{"formula": "lanarkite (Pb₂O(SO₄))", "xc": "Slack's formula on r2SCAN's elastic constants", "Slack-model lattice thermal conductivity κ_L at 300 K [W/(m K)]": 0.4}
{"formula": "ZnAl₂O₄ spinel", "sg": "No. 227", "xc": "Slack's formula on r2SCAN's elastic constants", "Slack-model lattice thermal conductivity κ_L at 300 K [W/(m K)]": 16.0, "experimental value": "thermal conductivity = 27.3 W/(m K) (ceramic, 97.0% dense, xenon flash)"}
{"formula": "β-GaN", "xc": "Slack's formula on r2SCAN's elastic constants", "Slack-model lattice thermal conductivity κ_L at 300 K [W/(m K)]": 63.4, "experimental value": "GaN (P63mc): thermal conductivity = 2.2 W/(cm K) (n-type)"}
{"formula": "Sc2TeS2", "sg": "P-3m1", "xc": "Slack's formula on r2SCAN+D3's elastic constants", "Slack-model lattice thermal conductivity κ_L at 300 K [W/(m K)]": 2.8}
{"formula": "monoclinic Ca₂Sn₃O₈", "sg": "No. 12", "xc": "Slack's formula on r2SCAN's elastic constants", "Slack-model lattice thermal conductivity κ_L at 300 K [W/(m K)]": 4.4}
{"formula": "Ba3Al3N5", "sg": "P-1", "xc": "Slack's formula on r2SCAN's elastic constants", "Slack-model lattice thermal conductivity κ_L at 300 K [W/(m K)]": 3.1}
{"formula": "CoSb₃ skutterudite", "xc": "Slack's formula on r2SCAN+rVV10's elastic constants", "Slack-model lattice thermal conductivity κ_L at 300 K [W/(m K)]": 11.33, "experimental value": "thermal conductivity = 10 W/(m K) (skutterudite, approximate)"}
{"formula": "tetragonal BaBe₂N₂", "sg": "No. 140", "xc": "Slack's formula on r2SCAN's elastic constants", "Slack-model lattice thermal conductivity κ_L at 300 K [W/(m K)]": 11.3}
{"formula": "orthorhombic ZnGeAsP", "sg": "No. 24", "xc": "Slack's formula on r2SCAN's elastic constants", "Slack-model lattice thermal conductivity κ_L at 300 K [W/(m K)]": 12.09}
{"formula": "tetragonal Ag₂CdSiTe₄", "sg": "No. 121", "xc": "Slack's formula on r2SCAN+rVV10's elastic constants", "Slack-model lattice thermal conductivity κ_L at 300 K [W/(m K)]": 0.7}
{"formula": "trigonal GdTiTaO₆", "sg": "No. 149", "xc": "Slack's formula on r2SCAN's elastic constants", "Slack-model lattice thermal conductivity κ_L at 300 K [W/(m K)]": 8.7}
{"formula": "Cu2CdSnTe2Se2", "sg": "C2", "xc": "Slack's formula on r2SCAN+rVV10's elastic constants", "Slack-model lattice thermal conductivity κ_L at 300 K [W/(m K)]": 1.5}
{"formula": "triclinic Bi₆CoO₁₂", "sg": "No. 2", "xc": "Slack's formula on r2SCAN's elastic constants", "Slack-model lattice thermal conductivity κ_L at 300 K [W/(m K)]": 1.1}
{"formula": "monoclinic Er₂Si₂O₇", "sg": "No. 12", "xc": "Slack's formula on r2SCAN's elastic constants", "Slack-model lattice thermal conductivity κ_L at 300 K [W/(m K)]": 6.6, "experimental value": "thermal conductivity = 4.6 W/(m K) (polycrystal, 295 K, steady-state thermoreflectance)"}
{"formula": "triclinic AgNi₂TeO₆", "sg": "No. 1", "xc": "Slack's formula on r2SCAN+U's elastic constants", "Slack-model lattice thermal conductivity κ_L at 300 K [W/(m K)]": 3.94}
{"formula": "orthorhombic BaSi₂", "sg": "No. 62", "xc": "Slack's formula on r2SCAN's elastic constants", "Slack-model lattice thermal conductivity κ_L at 300 K [W/(m K)]": 1.89, "experimental value": "thermal conductivity = 1.55 W/(m K) (293 K)"}
{"formula": "double perovskite Ba₂NiMoO₆", "xc": "Slack's formula on r2SCAN+U's elastic constants", "Slack-model lattice thermal conductivity κ_L at 300 K [W/(m K)]": 11.5}
{"formula": "CaSc2O4", "sg": "Pnma", "xc": "Slack's formula on r2SCAN's elastic constants", "Slack-model lattice thermal conductivity κ_L at 300 K [W/(m K)]": 10.7}
{"formula": "monoclinic Li₂ZnGeO₄", "sg": "No. 7", "xc": "Slack's formula on r2SCAN's elastic constants", "Slack-model lattice thermal conductivity κ_L at 300 K [W/(m K)]": 4.19}
{"formula": "orthorhombic BaPdS₂", "sg": "No. 63", "xc": "Slack's formula on r2SCAN's elastic constants", "Slack-model lattice thermal conductivity κ_L at 300 K [W/(m K)]": 1.7}
{"formula": "tetragonal Cs₂CdSnTe₄", "sg": "No. 121", "xc": "Slack's formula on r2SCAN's elastic constants", "Slack-model lattice thermal conductivity κ_L at 300 K [W/(m K)]": 0.9}
{"formula": "orthorhombic Al₄CO₄", "sg": "No. 36", "xc": "Slack's formula on r2SCAN's elastic constants", "Slack-model lattice thermal conductivity κ_L at 300 K [W/(m K)]": 10.9}